Calculated properties

HfNF (space group #216), Zr_Hf, on 1 of 16 sublattice sites by DFT-PBEsol -> lattice parameter a 5.128 Å, average bond length at the dopant site (8 nearest neighbors) 2.229 Å, volume change per atom 0.089 %
(11-20)-oriented WSiC2 surface (space group #156), 7.7 Å thick by r2SCAN+rVV10 -> calculated minimum vertical band gap 0.273 eV
AlCoRhTi (space group #99) by MACE-MPA-0 (machine-learned potential) -> ΔEf -0.8 eV per atom
Bi2GaScO6 (space group #146) by DFT-PBEsol (remark: doubtful: it includes the strain energy of another functional's geometry) -> E_mix (ref. ScBiO3 and GaBiO3, both R3c) -1.038 meV/atom
(11-20)-oriented Cd2AsCl surface (space group #156), 6.7 Å thick by DFT-HSE06 -> calculated band gap Eg 1.7 eV
AgTl (space group #221) by MACE-MPA-0 (machine-learned potential) -> average volume per atom 24 Å³/atom
Sr2Si (distrontium silicide) (space group #62) by DFT-PBEsol -> average volume per atom 32 Å³/atom [measured: volume 33.35 Å³/atom (diffraction)]
ordered Ga0.25Al0.75Sb0.25As0.75 (space group #6) by DFT-r2SCAN -> bulk modulus B0 69 GPa